Formula & Symmetry & Case & Theory & Calculated electronic band gap [eV] & experiment \\
\hline
monoclinic KAgSiO$_{3}$(001) slab & C2/c, no. 15 & film thickness 7.5 Å & PBEsol & 2.28 & - \\
monoclinic ScInN$_{2}$ & C2/m, no. 12 & - & WC & 1.43 & - \\
monoclinic Sc$_{2}$TiSiO$_{7}$(010) slab & Cm, no. 8 & film thickness 13.0 Å & PBE & 3.72 & - \\
tetragonal PtZnO$_{2}$ & P4/nmm, no. 129 & two-dimensional (2D) nanosheet, 3 monolayers & rev-vdW-DF2 & 0.70 & - \\
monoclinic Cd$_{3}$HgZnTe$_{5}$ & Cm, no. 8 & - & PBE0@PBE & 1.86 & - \\
Hf3SSe5 & R3 & sheet, 1 layer & optB88-vdW & 0.80 & - \\
orthorhombic Cd$_{2}$SnO$_{4}$(010) slab & - & film thickness 5.1 Å & PBE+D3 & 0.91 & - \\
trigonal MgZn$_{2}$O$_{3}$(11$\bar{2}$0) slab & P3m1, no. 156 & film thickness 9.6 Å & HSE06@PBE & 3.45 & MgZn2O3 (alloy, P63mc): band gap 3.99 eV (film, optical transmission) \\